Within MACE-MPA-0 (machine-learned potential), Fe4Co5 (space group I4/mmm) (remark: without LO-TO splitting) is found to have a maximum zone-center phonon frequency (no LO-TO splitting) of 278 cm^-1. C8H5ClN4 (space group P-1) (-0.5% biaxial strain in the (001) plane) was studied in r²SCAN, where its directionally averaged hole effective mass (harmonic mean) equals 2.010 m_0. In the lab, PbCO3 (orthorhombic, Pnma) shows a formation enthalpy of -699.1 kJ/mol, or -1.449 eV/atom (298 K). PbCO3 (space group Pmmn) was studied in SCAN (remark: doubtful: it includes the strain energy of another functional's geometry), where its heat of formation equals -1.47 eV atom⁻¹. Ge4SiC (space group P3m1) was studied in r²SCAN, where its average DOS within approximately ±0.2 eV of the Fermi level equals 0.083 states/eV per atom. Within HSE, Co3AgAu2Sb6 (space group R-3) (remark: doubtful: it includes the strain energy of another functional's geometry) is found to have a heat of formation of 0.05 eV atom⁻¹. Within r²SCAN+D3(BJ), Ta2GaSe2 (space group R-3m) (+1.5% biaxial strain in the (0001) plane) is found to have an a-axis lattice constant of 3.311 Å, a cell length c of 31.24 Å, a density of 9.905 g/cm3, an average distance from each atom to its closest neighbor of 2.590 Å, a min. Se–1NN distance of 2.547 Å and a maximum first-shell Se–neighbour separation r_max of 2.547 Å. V2PdSi2 (space group P4/mbm) (-1.5% biaxial strain in the (001) plane) was studied in MGGAC, where its average DOS within approximately ±0.2 eV of the Fermi level equals 0.840 states/eV per atom. LiAgPb2S3 (space group Cm) (on the lattice of NaLiPb2S3) was studied in HSE, where its calculated Eg equals 1.62 eV. Within EAM (force field), MoCo7 (space group P-6m2) is found to have a lowest optical-branch frequency at the BZ center (negative for an imaginary mode) of 69.17 cm^-1. Within PET-MAD-S 1.6 (machine-learned potential), CdPbAs2 (space group I-42d) is found to have a heat of formation of -0.06 eV atom⁻¹. Sc2Hg3Sb4 (space group P-43m) (+3.6% uniaxial strain along [110], other dimensions held) was studied in HSE, where its calculated Eg equals 0.79 eV. MnGe2SeTe2 (space group Immm) was studied in r²SCAN (remark: not the ground state), where its net magnetization equals 0.83 μB per atom. Within DFT-LDA, Cd2HgZnS4 (space group P1) (remark: doubtful: it includes the strain energy of another functional's geometry) is found to have a heat of formation of -0.59 eV atom⁻¹. Ba2SnIn (space group Cm) (-4.5% uniaxial strain along [100]) was studied in HSE, where its average DOS within approximately ±0.2 eV of the Fermi level equals 0.548 states/eV per atom and its mean carrier speed at the Fermi energy equals 4.475 10⁵ m/s. Na2H16SO12 (space group P-1) (+1.5% biaxial strain in the (001) plane) was studied in HSE06+D3, where its electron effective mass m* equals 0.52 m_0. Within MS0, SnGe3Pb6 (space group Imm2) is found to have an average DOS within approximately ±0.2 eV of the Fermi level of 0.202 states/eV per atom. Within GGA-PBEsol, VGaGe (space group P3112) (on the lattice of VSiGe) is found to have an average distance from each atom to its closest neighbor of 2.525 Å and an avg. NN distance at the Ga site (10 neighbors) of 2.622 Å. Within HSE, Ba2FeO5 (space group I4mm) (spins parallel) is found to have a net magnetization of 0.25 μB per atom. Within revTPSS, ZnAl2SnO6 (space group R3) (R3 order with 77% unlike pairs) (remark: doubtful: it includes the strain energy of another functional's geometry) is found to have an energy difference ΔE with respect to the R3 arrangement having 100% dissimilar-atom pairs of 9.296 meV per atom. La2TiZnTa2O2 (space group P-4m2) was studied in SevenNet-l3i5 (machine-learned potential), where its heat of formation equals -0.70 eV atom⁻¹. Experimentally, PtCu (hongshiite, R-3m) has a density of 15.75 g/cm³. Within r²SCAN, PtCu (space group Pm-3m) is found to have a density of 16.01 g/cm3, an average distance from each atom to its closest neighbor of 2.592 Å, an a-axis lattice constant of 2.994 Å and a closest interatomic contact involving platinum of 2.592 Å. Within HSE, Ag3BiSe4 (space group I-42m) (+1.2% biaxial strain in the (001) plane) is found to have a calculated Eg of 0.00 eV. Within DFT-LDA, ScZr2Au3Al3 (space group Amm2) (+1% biaxial strain in the (001) plane) is found to have a volume per atom of 17.9 Å3/atom. KIBr (space group Cm) was studied in GGA-PBEsol, where its heat of formation equals -1.25 eV atom⁻¹. Within DFT-LDA, CsRbLi2SSe (space group Amm2) is found to have a calculated Eg^dir of 1.667 eV. Within HSE06+D3, InSb3S2Te4 (space group Pm) is found to have a min. In–1NN distance of 2.522 Å and a maximum first-shell In–neighbour separation r_max of 3.511 Å. perovskite MgGeO3 (space group Pnma) was studied in GGA-PBEsol, where its electron effective mass m* equals 0.38 m_0. Experiment gives SnS (Pnma) a volume of 24.31 Å³/atom (diffraction). SnS (space group P21/m) was studied in rVV10, where its volume per atom equals 25.6 Å3/atom. Within PBEsol+SOC, FeTlAl (space group I4mm) is found to have a calculated Eg of 0.00 eV. Al2In4N3As3 (space group Amm2) was studied in DFT-LDA (remark: doubtful: it includes the strain energy of another functional's geometry), where its heat of formation equals 0.00 eV atom⁻¹. Fe3Co4Ga (space group P4/mmm) was studied in GGA-PBEsol, where its a-axis lattice constant equals 3.971 Å, its cell length c equals 5.632 Å, its density equals 8.844 g/cm3 and its average distance from each atom to its closest neighbor equals 2.425 Å. perovskite BiInO3 (space group Pna21) (+1.6% uniaxial strain along [010]) was studied in HSE, where its calculated Eg^dir equals 4.257 eV.